| Compound | Symmetry | System | observed | Method | Remark | Result |
|---|---|---|---|---|---|---|
| MoI₆ | R3̄, No. 148 | under an applied pressure of 8 GPa | - | r2SCAN+rVV10 | without LO-TO splitting | maximum zone-center phonon frequency (no LO-TO splitting) 193 1/cm |
| Cd₂Zn₃S₂Se₃ | Imm2, No. 44 | uniaxially strained by -2.25% along [010] | - | DD-PBE0 | - | calculated electronic band gap 2.09 eV |
| In₂S₂Te | R3m, No. 160 | - | - | LDA (VWN) | - | average DOS within approximately ±0.2 eV of the Fermi level 0.261 states/eV per atom |
| PdSnTe | F4̄3m, No. 216 | - | - | r2SCAN-L | - | volume 25.1 Å³/atom |
| Bi₃AlO | Pm3̄m, No. 221 | - | - | GGA-PBEsol | - | volume 23.5 Å³/atom |
| HfZr₃Ta₂Nb₂Ge₄ | C2, No. 5 | - | - | SevenNet-l3i5 (machine-learned potential) | - | volume 18.7 Å³/atom |
| elemental nitrogen | C2/c, No. 15 | uniaxially strained by +1% along [001] | N2 (Pa-3): optical gap = 8.5 eV (film, 6 K, VUV absorption) | revPBE0 | - | calculated lowest direct band-gap energy E_dir 10.54 eV |
| HfZrC₂ | Pmmn, No. 59 | - | - | GGA-PBEsol | - | bulk resistivity at room temperature 15.3 micro-ohm cm |
| SrMg2As2 | P-3m1 | - | - | PET-OMat-S+D3(BJ) (machine-learned potential) | - | volume 24.4 Å³/atom |
| BaAu | P6₃/mmc, No. 194 | - | - | PET-OMAD-S (machine-learned potential) | - | E_form -0.54 eV per atom |
| WTi₂C₂Si | P6₃/mmc, No. 194 | - | - | PBEsol+DMFT | - | largest long-lived d-shell local moment in the paramagnetic state 0.042 μ_B; largest equal-time local magnetic moment of any d shell 1.562 μ_B; ratio of the quasiparticle effective mass to the band mass 1.065 |
| ScSi₂NbO₈ | I4̄m2, No. 119 | - | - | LDA | - | volume 10.1 Å³/atom |
| AgNi₂Co₃ | P4/mmm, No. 123 | - | - | EAM (force field) | doubtful: it relaxed to a cell whose proportions differ from the given one's by over 8% | wavenumber of the lowest-lying optical phonon at the Brillouin zone centre (negative if imaginary) 83.59 1/cm |
| oxygen | Cmcm, No. 63 | under an applied pressure of 1.5 GPa | - | LDA | without LO-TO splitting | maximum zone-center phonon frequency (no LO-TO splitting) 1611 1/cm |
| La₃SnO | Imm2, No. 44 | - | - | GGA-PBEsol | - | longitudinal acoustic velocity (polycrystalline average) 3.520 km/s; speed of sound (shear waves, polycrystal) 1.783 km/s; Debye temperature ΘD from the average sound velocity 198.6 K |
| Ge₃Si₃C₂ | Pmm2, No. 25 | under an applied pressure of 1.5 GPa | - | GFN1-xTB (tight binding) | - | wavenumber of the lowest-lying optical phonon at the Brillouin zone centre (negative if imaginary) 75.61 1/cm |
| alpha-VIr | Cmmm | -1.5% uniaxial strain along [100], other dimensions held | - | SevenNet-l3i5 (machine-learned potential) | doubtful: it relaxed to a cell whose proportions differ from the given one's by over 8%; without LO-TO splitting | maximum zone-center phonon frequency (no LO-TO splitting) 275 1/cm |
| Ta₁₀CoIr | C2/m, No. 12 | - | - | PET-OMat-S (machine-learned potential) | - | volume 17.2 Å³/atom |
| SiGe₇ | P3m1, No. 156 | - | - | AM05 | doubtful: it includes the strain energy of another functional's geometry | E_form 0.02 eV per atom |
| TaIrGe | F-43m | - | - | mTASK | - | calculated lowest direct band-gap energy E_dir 2.408 eV |
| MgYCu₃Ag | R3m, No. 160 | - | - | WC | - | average DOS within approximately ±0.2 eV of the Fermi level 0.464 states/eV per atom |
| Pb₃SnS₂Se₂ | Cmmm, No. 65 | - | - | PET-MAD-S 1.6 (machine-learned potential) | without LO-TO splitting | maximum zone-center phonon frequency (no LO-TO splitting) 215 1/cm |
| argon | Pm3̄n, No. 223 | under an applied pressure of 6 GPa | Ar (solid, Fm-3m) at ambient pressure: refractive index = 1.29 (20 K) | HSE06+BSE | - | real part of the complex refractive index at 589 nm with excitonic effects 1.575 |
| TiNb₂Si₂C₅ | P3m1, No. 156 | - | - | r2SCAN-L | - | average DOS within approximately ±0.2 eV of the Fermi level 0.373 states/eV per atom |